First-principles data

According to r2SCAN+U, CrRhAsO6 in P-31c has an elastic shear modulus of 127 GPa, a Young's modulus E of 322 GPa, a lateral contraction ratio ν of 0.27, a density of 6.24 g/cm^3, a bulk modulus under hydrostatic loading of 229 GPa and a universal anisotropy index (5G_V/G_R + K_V/K_R − 6) of 0.34.
At the r2SCAN level, CaIrO4 in P21 shows an elastic shear modulus of 59.3 GPa, a Young's modulus E of 152 GPa, a lateral contraction ratio ν of 0.28, a density of 6.71 g/cm^3, a bulk modulus under hydrostatic loading of 114 GPa and a universal anisotropy index (5G_V/G_R + K_V/K_R − 6) of 2.0.
At the r2SCAN level, orthorhombic Ni2Rh in Immm, no. 71 shows an elastic shear modulus of 109 GPa, a Young's modulus E of 283 GPa, a lateral contraction ratio ν of 0.29, a density of 10.3 g/cm^3, a bulk modulus under hydrostatic loading of 229 GPa and a universal anisotropy index (5G_V/G_R + K_V/K_R − 6) of 0.71.
According to r2SCAN, rhombohedral Y2SeF4 in R-3m, no. 166 has an elastic shear modulus of 49.7 GPa, a Young's modulus E of 131 GPa, a lateral contraction ratio ν of 0.31, a density of 5.52 g/cm^3, a bulk modulus under hydrostatic loading of 115 GPa and a universal anisotropy index (5G_V/G_R + K_V/K_R − 6) of 0.90.
At the r2SCAN level, tetragonal Zr2IrAl8 in P4/mmm, no. 123 shows an elastic shear modulus of 76.2 GPa, a Young's modulus E of 188 GPa, a lateral contraction ratio ν of 0.24, a density of 5.23 g/cm^3, a bulk modulus under hydrostatic loading of 120 GPa and a universal anisotropy index (5G_V/G_R + K_V/K_R − 6) of 0.05.
At the r2SCAN level, cubic BaSn2 in Fd-3m, no. 227 shows an elastic shear modulus of 24.9 GPa, a Young's modulus E of 61.7 GPa, a lateral contraction ratio ν of 0.24, a density of 6.47 g/cm^3, a bulk modulus under hydrostatic loading of 39.6 GPa and a universal anisotropy index (5G_V/G_R + K_V/K_R − 6) of 0.00.
At the r2SCAN+rVV10 level, orthorhombic SrAl2Te4 in Cccm, no. 66 shows an elastic shear modulus of 17.8 GPa, a Young's modulus E of 44.2 GPa, a lateral contraction ratio ν of 0.24, a density of 4.66 g/cm^3, a bulk modulus under hydrostatic loading of 27.9 GPa and a universal anisotropy index (5G_V/G_R + K_V/K_R − 6) of 0.56.
At the r2SCAN+rVV10 level, triclinic C11H12OS2 in P-1, no. 2 shows an elastic shear modulus of 4.6 GPa, a Young's modulus E of 12.2 GPa, a lateral contraction ratio ν of 0.32, a density of 1.41 g/cm^3, a bulk modulus under hydrostatic loading of 10.4 GPa and a universal anisotropy index (5G_V/G_R + K_V/K_R − 6) of 3.9.
At the r2SCAN level, cubic BaCd in Pm-3m, no. 221 shows an elastic shear modulus of 13.5 GPa, a Young's modulus E of 33.6 GPa, a lateral contraction ratio ν of 0.25, a density of 5.45 g/cm^3, a bulk modulus under hydrostatic loading of 22.1 GPa and a universal anisotropy index (5G_V/G_R + K_V/K_R − 6) of 0.44.
According to r2SCAN, rhombohedral SrAg6F8 in R-3, no. 148 has an elastic shear modulus of 6.6 GPa, a Young's modulus E of 19.0 GPa, a lateral contraction ratio ν of 0.45, a density of 6.28 g/cm^3, a bulk modulus under hydrostatic loading of 60.7 GPa and a universal anisotropy index (5G_V/G_R + K_V/K_R − 6) of 12.
At the r2SCAN level, orthorhombic FePd4Cu in Cmmm, no. 65 shows an elastic shear modulus of 61.5 GPa, a Young's modulus E of 165 GPa, a lateral contraction ratio ν of 0.35, a density of 10.8 g/cm^3, a bulk modulus under hydrostatic loading of 179 GPa and a universal anisotropy index (5G_V/G_R + K_V/K_R − 6) of 1.3.
According to r2SCAN, tetragonal RhPt9Al2 in P4/mmm, no. 123 has an elastic shear modulus of 81.3 GPa, a Young's modulus E of 220 GPa, a lateral contraction ratio ν of 0.35, a density of 17.8 g/cm^3, a bulk modulus under hydrostatic loading of 250 GPa and a universal anisotropy index (5G_V/G_R + K_V/K_R − 6) of 0.28.
According to r2SCAN, hexagonal TaN in P-62m, no. 189 has an elastic shear modulus of 199 GPa, a Young's modulus E of 497 GPa, a lateral contraction ratio ν of 0.25, a density of 14.3 g/cm^3, a bulk modulus under hydrostatic loading of 327 GPa and a universal anisotropy index (5G_V/G_R + K_V/K_R − 6) of 0.11. When it is measured, the Young's modulus is 575.65 GPa (ε, 293 K), the density is 13800 kg/m³ (ε, hexagonal) and the bulk modulus is 288 GPa (powder, synchrotron X-ray diffraction in a diamond anvil cell).
At the r2SCAN level, tetragonal YSc5Zn4 in P4/mmm, no. 123 shows an elastic shear modulus of 43.2 GPa, a Young's modulus E of 107 GPa, a lateral contraction ratio ν of 0.24, a density of 4.63 g/cm^3, a bulk modulus under hydrostatic loading of 68.8 GPa and a universal anisotropy index (5G_V/G_R + K_V/K_R − 6) of 0.65.
According to r2SCAN, trigonal SrLa2Ru in P-3m1, no. 164 has an elastic shear modulus of 10.3 GPa, a Young's modulus E of 26.9 GPa, a lateral contraction ratio ν of 0.31, a density of 5.10 g/cm^3, a bulk modulus under hydrostatic loading of 21.2 GPa and a universal anisotropy index (5G_V/G_R + K_V/K_R − 6) of 2.4.
According to r2SCAN, Bi2O2(BO3) in Cmc21 has an elastic shear modulus of 45.1 GPa, a Young's modulus E of 115 GPa, a lateral contraction ratio ν of 0.27, a density of 8.25 g/cm^3, a bulk modulus under hydrostatic loading of 79.6 GPa and a universal anisotropy index (5G_V/G_R + K_V/K_R − 6) of 0.38.
At the r2SCAN level, tetragonal Y2Nb2GeSi in P4mm, no. 99 shows an elastic shear modulus of 55.5 GPa, a Young's modulus E of 142 GPa, a lateral contraction ratio ν of 0.28, a density of 6.11 g/cm^3, a bulk modulus under hydrostatic loading of 106 GPa and a universal anisotropy index (5G_V/G_R + K_V/K_R − 6) of 2.5.
At the r2SCAN level, orthorhombic YMgPt in Pnma, no. 62 shows an elastic shear modulus of 31.6 GPa, a Young's modulus E of 84.9 GPa, a lateral contraction ratio ν of 0.34, a density of 8.04 g/cm^3, a bulk modulus under hydrostatic loading of 90.6 GPa and a universal anisotropy index (5G_V/G_R + K_V/K_R − 6) of 0.63.
At the r2SCAN level, tetragonal SrPdGeN in P4/nmm, no. 129 shows an elastic shear modulus of 45.7 GPa, a Young's modulus E of 119 GPa, a lateral contraction ratio ν of 0.30, a density of 6.50 g/cm^3, a bulk modulus under hydrostatic loading of 99.7 GPa and a universal anisotropy index (5G_V/G_R + K_V/K_R − 6) of 0.41.
At the r2SCAN level, trigonal TlAlMo2O8 in P-3m1, no. 164 shows an elastic shear modulus of 28.3 GPa, a Young's modulus E of 70.2 GPa, a lateral contraction ratio ν of 0.24, a density of 4.63 g/cm^3, a bulk modulus under hydrostatic loading of 34.6 GPa and a universal anisotropy index (5G_V/G_R + K_V/K_R − 6) of 1.5.
According to r2SCAN, CaYAu2Ga4 in Amm2 has an elastic shear modulus of 53.7 GPa, a Young's modulus E of 134 GPa, a lateral contraction ratio ν of 0.25, a density of 8.67 g/cm^3, a bulk modulus under hydrostatic loading of 88.6 GPa and a universal anisotropy index (5G_V/G_R + K_V/K_R − 6) of 0.30.
At the r2SCAN level, orthorhombic La2MgO4 in Cmce, no. 64 shows an elastic shear modulus of 78.2 GPa, a Young's modulus E of 195 GPa, a lateral contraction ratio ν of 0.25, a density of 6.32 g/cm^3, a bulk modulus under hydrostatic loading of 126 GPa and a universal anisotropy index (5G_V/G_R + K_V/K_R − 6) of 0.20.
At the r2SCAN level, YMg2 Laves phase shows an elastic shear modulus of 27.3 GPa, a Young's modulus E of 68.1 GPa, a lateral contraction ratio ν of 0.25, a density of 2.92 g/cm^3, a bulk modulus under hydrostatic loading of 44.8 GPa and a universal anisotropy index (5G_V/G_R + K_V/K_R − 6) of 0.16.
At the r2SCAN+rVV10 level, triclinic C12H9ClN2O4 in P-1, no. 2 shows an elastic shear modulus of 5.6 GPa, a Young's modulus E of 14.9 GPa, a lateral contraction ratio ν of 0.34, a density of 1.68 g/cm^3, a bulk modulus under hydrostatic loading of 13.9 GPa and a universal anisotropy index (5G_V/G_R + K_V/K_R − 6) of 11.
At the r2SCAN level, monoclinic PbZrO3 in P21/c, no. 14 shows an elastic shear modulus of 41.3 GPa, a Young's modulus E of 108 GPa, a lateral contraction ratio ν of 0.30, a density of 7.66 g/cm^3, a bulk modulus under hydrostatic loading of 90.0 GPa and a universal anisotropy index (5G_V/G_R + K_V/K_R − 6) of 1.3. Experiment gives PbZrO3 (Pbam) a density of 8.3 g/cm³ and a bulk modulus of 102 GPa.
According to r2SCAN, hexagonal Os2B3 in P63/mmc, no. 194 has an elastic shear modulus of 219 GPa, a Young's modulus E of 544 GPa, a lateral contraction ratio ν of 0.25, a density of 14.4 g/cm^3, a bulk modulus under hydrostatic loading of 349 GPa and a universal anisotropy index (5G_V/G_R + K_V/K_R − 6) of 0.29. In the lab, it shows a density of 14.48 g/cm³ (hexagonal, theoretical density from lattice) and a bulk modulus of 402 GPa (295 K, energy-dispersive XRD in a Paris-Edinburgh cell to 5.4 GPa).
At the r2SCAN level, tetragonal Ti4VIn3 in P4/mmm, no. 123 shows an elastic shear modulus of 53.4 GPa, a Young's modulus E of 138 GPa, a lateral contraction ratio ν of 0.29, a density of 6.74 g/cm^3, a bulk modulus under hydrostatic loading of 109 GPa and a universal anisotropy index (5G_V/G_R + K_V/K_R − 6) of 1.4.
At the r2SCAN level, orthorhombic CoRhPd in Cmcm, no. 63 shows an elastic shear modulus of 84.1 GPa, a Young's modulus E of 222 GPa, a lateral contraction ratio ν of 0.32, a density of 11 g/cm^3, a bulk modulus under hydrostatic loading of 207 GPa and a universal anisotropy index (5G_V/G_R + K_V/K_R − 6) of 0.50.
At the r2SCAN+rVV10 level, orthorhombic GeNb3Te6 in Pnma, no. 62 shows an elastic shear modulus of 24.9 GPa, a Young's modulus E of 61.3 GPa, a lateral contraction ratio ν of 0.23, a density of 6.96 g/cm^3, a bulk modulus under hydrostatic loading of 32.2 GPa and a universal anisotropy index (5G_V/G_R + K_V/K_R − 6) of 3.3.
According to r2SCAN, rhombohedral Mo3C2 in R-3c, no. 167 has an elastic shear modulus of 105 GPa, a Young's modulus E of 283 GPa, a lateral contraction ratio ν of 0.35, a density of 8.86 g/cm^3, a bulk modulus under hydrostatic loading of 311 GPa and a universal anisotropy index (5G_V/G_R + K_V/K_R − 6) of 0.57.
According to r2SCAN, monoclinic IrP3O9 in Cc, no. 9 has an elastic shear modulus of 41.2 GPa, a Young's modulus E of 102 GPa, a lateral contraction ratio ν of 0.24, a density of 4.53 g/cm^3, a bulk modulus under hydrostatic loading of 64.2 GPa and a universal anisotropy index (5G_V/G_R + K_V/K_R − 6) of 0.92.
According to r2SCAN, monoclinic GaZr5S8 in C2/m, no. 12 has an elastic shear modulus of 28.8 GPa, a Young's modulus E of 73.3 GPa, a lateral contraction ratio ν of 0.27, a density of 4.22 g/cm^3, a bulk modulus under hydrostatic loading of 52.4 GPa and a universal anisotropy index (5G_V/G_R + K_V/K_R − 6) of 0.64.